DFT results

rhombohedral Na4BaAs2 [No. 166]
functional: PET-MAD-S 1.6 (machine-learned potential)
volume: 27.0 Å³/atom

monoclinic VPb2Br6 [No. 12]
functional: rVV10
volume: 30.1 Å³/atom

orthorhombic CuBiZrS4 [No. 74], at a pressure of 0.5 GPa
functional: r2SCAN meta-GGA
volume: 22.2 Å³/atom

rhombohedral BiGaSe3 [No. 160]
functional: r2SCAN+rVV10
volume: 25.4 Å³/atom

monoclinic TiPt [No. 11]
functional: EAM (force field)
remark: doubtful
volume: 16.2 Å³/atom
observed: TiPt (Pm-3m): volume 16.26 Å³/atom (diffraction)

α-SnS [Pnma], -3% biaxial strain in the (001) plane
functional: DFT-LDA
volume: 22.7 Å³/atom
observed: unstrained SnS (Pnma): volume 24.31 Å³/atom (diffraction)

rhombohedral BaSeSO6 [No. 146], -0.8% biaxial strain parallel to (0001)
functional: HSE06+D3
volume: 22.3 Å³/atom

tetragonal SrMgLaIn [No. 99]
functional: HSE06 hybrid DFT
volume: 33.2 Å³/atom

rhombohedral KO3At [No. 161]
functional: DFT (PBEsol)
volume: 16.1 Å³/atom

monoclinic YInI4 [No. 12]
functional: rVV10
volume: 42.6 Å³/atom

tetragonal Pd2PtAu [No. 123]
functional: SevenNet-0 (machine-learned potential)
volume: 16.0 Å³/atom

trigonal In2Au2Sn [No. 164]
functional: mBEEF
volume: 23.3 Å³/atom